| Compound | Symmetry | Case | Theory | Computed bandgap energy [eV] | observed |
|---|---|---|---|---|---|
| Bi₂Te₂O₇ | C2/m, #12 | ε_[100] = -1%, uniaxial | HSE | 3.58 | - |
| Hf2AlSiGe | Cm | - | vdW-DF-cx | 0.00 | - |
| V₄NbTi | F4̄3m, #216 | - | vdW-DF3-opt2 | 0.00 | - |
| TiCu₂As₂ | P3̄m1, #164 | cell parameters taken from Cu₂HfAs₂ | HSE12s | 0.00 | - |
| ZnMgSSe | Pmm2, #25 | +1% isotropic strain within the (001) plane | HSE12 | 3.50 | - |
| η-Ti₃N₂ | - | P = 20 GPa | HSE12 | 0.00 | - |
| LaI₃ | Cmcm, #63 | - | optB86b-vdW | 1.79 | band gap 3.3 eV |
| HfCs₂Br₅I | I4mm, #107 | - | HSE | 3.82 | - |
| K2CaCdSb2 | P-4m2 | - | HSE | 1.29 | - |
| CsRb3TeHI | Imm2 | +1.5% shear strain between [100] and [010] | HSE | 2.85 | - |
| BiYO₂I₂ | P4mm, #99 | +1% isotropic strain within the (001) plane | GW (G0W0 from r2SCAN) | 3.13 | - |
| Cu₅Au | P4/mmm, #123 | - | r²SCAN | 0.00 | - |